First-principles data

Formula  Space group  Case  Functional  Remark  Highest phonon wavenumber at q = 0 (without LO–TO splitting) [cm⁻¹]  experiment
InS (indium sulfide)  P6₃/mmc  -  rev-vdW-DF2  without LO-TO splitting  285  InS (Pnnm): highest zone-centre phonon = 317.6 cm⁻¹ (single crystal, 300 K, Raman scattering)
Ga₇AlN₂As₆  R3m  -  MACE-MPA-0 (machine-learned potential)  without LO-TO splitting  550  -
AgAl3  P4/mmm  -3% biaxial strain in the (001) plane, other dimensions held  PET-OMAD-S (machine-learned potential)  without LO-TO splitting  331  -
Ge₅Si₃  P3m1  -3.6% [0001] uniaxial strain  PBE  without LO-TO splitting  458  -
YPb3  Pm-3m  on the lattice of CaPb3  PBEsol  without LO-TO splitting  115  -
wurtzite InN  P63mc  -0.5% uniaxial strain along [0001]  GFN1-xTB (tight binding)  without LO-TO splitting  433  InN (F-43m): highest zone-centre phonon = 457 cm⁻¹ (film, Raman scattering)
TiN (titanium nitride)  -  -1% [001] uniaxial strain  PBEsol  without LO-TO splitting  565  -
Ge3Si  P3m1  -  LDA  without LO-TO splitting  408  -
ScCu₂InO₄ (scandium copper indium oxide)  P2/m  -  PBEsol  without LO-TO splitting  671  -
MoRu2Al  Fm-3m  -  PBE  without LO-TO splitting  305  -
ScAl₃N₄ (scandium aluminum nitride)  P3m1  -  PBEsol  without LO-TO splitting  795  -
Mg₅ZnO₆ (magnesium zinc oxide)  R3  -  PBE  without LO-TO splitting  528  -
NaAuClBr  R3m  in the NaAgClBr lattice  PBE  without LO-TO splitting  152  -
Li₂TaNbO₆ (lithium tantalum niobium oxide)  R3  pressure: 8 GPa  r²SCAN  without LO-TO splitting  926  -
B2 IrGa  -  in the IrAl lattice  PBE  without LO-TO splitting  188  -
Pb3Se2Te  P-3m1  -  MACE-MPA-0 (machine-learned potential)  without LO-TO splitting  167  -